| Crystal | Symmetry | Case | Functional | Remark | Result | lab value |
|---|---|---|---|---|---|---|
| LaCuOSe | P4/nmm | - | rVV10 | - | mean atomic volume 19 Å³/atom | volume = 18.19 Å³/atom (diffraction) |
| spinel MnFe2O4 | Fd-3m | on the r2SCAN+U structure | RPA | from α-Mn, ferromagnetic bcc Fe and O₂ molecules | formation energy from the elements -1.8 eV atom⁻¹ | formation enthalpy = -1230 kJ/mol, or -1.82 eV/atom (298 K, thermochemical tables) |
| diopside (CaMgSi2O6) | - | - | optB88-vdW | - | unit cell dimension a 9.805 Å; b-axis length 8.923 Å; unit-cell edge length c 5.282 Å; lattice angle β 105.74 degrees | a = 9.743, b = 8.923, c = 5.251 Å (on the paper's own axes) |
| chalcopyrite CuAlTe2 | - | - | RPBE | - | mean atomic volume 29 Å³/atom | - |
| Ta4AlC3 MAX phase | - | - | revPBE+D3 | - | stiffness matrix element C33 405 GPa; stiffness matrix element C44 200 GPa; stiffness matrix element C66 154 GPa | - |
| La3CuO2S3 | Pnma | at the r2SCAN geometry | HSE06 with spin-orbit coupling | - | calculated lowest direct bandgap 1.82 eV | - |
| anatase TiO2 | I41/amd | - | r2SCAN+D3 | - | formation energy from the elements -3.3 eV atom⁻¹ | formation enthalpy = -939.7 kJ/mol (anatase, 298 K) |
| ZrS3 | P21/m | - | PBE+D3 | the highest polar mode's | frequency of the q = 0 transverse optical mode 510 1/cm | - |
| full-Heusler Pd2MnSn | - | - | BEEF-vdW | - | unit cell dimension a 6.485 Å | a = 6.383 Å (diffraction) |
| bismuthinite (Bi2S3) | Pnma | - | PBE0 | the highest polar mode's | frequency of the q = 0 transverse optical mode 317 1/cm | - |
| Ca4LaO(BO3)3 | Cm | - | DFT-PBEsol | - | calculated lowest direct bandgap 4.32 eV | - |
| scheelite-type SrWO4 | - | - | DFT (LDA) | the highest polar mode's | frequency of the q = 0 transverse optical mode 808 1/cm | - |